Calculated properties

crystal  space group  case  method  remark  result  experiment
gamma′-GaSe  R-3m  -  HSE06+D3  -  mean atomic volume 25.1 A^3/atom  GaSe (P63/mmc): volume 24.13 Å³/atom (diffraction)
fluorite-type LuH2  -  strained +4.5% in shear between [001] and [110]  vdW-DF2  -  calculated bandgap energy 0.00 eV  unstrained LuH2 (cubic fluorite, Fm-3m): band gap 0 eV (metallic, no gap)
WVS3Se  P3m1  (0001) biaxial strain, ε = +1%  r2SCAN+D3(BJ)  -  net magnetic moment μ 0.16 μB/atom  -
Cu3PS4  Pmn2_1  (001) in-plane biaxial strain of +1.6%, no out-of-plane cell relaxation  DFT-r2SCAN  without LO-TO splitting  highest optical phonon frequency at Γ 479 cm^-1  unstrained Cu3PS4 (Pmn21): highest zone-centre phonon 539 cm⁻¹ (298 K, A' mode, IR and Raman)